Calculated properties

Crystal, Space group, Case, Functional, Calculated widest gap near the Fermi level [eV], Calculated gap between filled and empty levels [eV], lab value
NaCrSe₂, "R-3m, No. 166", "substitutional Cd on the Na site, 1 of 7 replaced", PBE, 0.571, 0.192, -
silicon carbide, "P3m1, No. 156", "substitutional N on the C site (site 4 of 5), doped with 20% nitrogen", optB88-vdW, 1.189, 0.000, "undoped SiC (4H, P63mc): band gap 3.26 eV (indirect)"
Ge5Si7, R3, -, PBEsol, 0.306, 0.306, -
Ga₂Al₃As₅, "Cm, No. 8", -, LAK, 1.897, 1.897, -
Sn₃S₅Se, "P3m1, No. 156", "neutral vacancy on the S sublattice (site 2 of 5), supercell of 36 atoms", PBE+D3(BJ), 0.635, 0.635, -
Y₂TaNbO₈, "C2, No. 5", -, PBE0@PBE, 6.366, 6.366, -
W₃MoS₈, "Imm2, No. 44", -, LDA, 0.758, 0.758, "Mo0.25W0.75S2 (alloy, P63/mmc): band gap 2.27 eV (1 layer, 300 K, scanning tunnelling spectroscopy)"
Cu₄BN₂Cl, "P4/mmm, No. 123", -, HSE06, 0.420, 0.420, -
B₃P₂N, "Cmc2₁, No. 36", "substitutional C on the N site, 1 of 8 replaced", r2SCAN, 1.702, 0.000, -
HfZr₃O₈, "I-42m, No. 121", "neutral Zr self-interstitial, supercell of 24 atoms", HSE06@PBE, 2.926, 1.179, -
MgCd₂ZnO₄, "Pm, No. 6", "neutral Zn on the Cd site (site 1 of 2), supercell of 32 atoms", PBE, 0.563, 0.563, -
zircon-type hafnium silicate, -, -, HSE06@PBE, 7.344, 7.344, HfSiO4 (amorphous): band gap 6.0 eV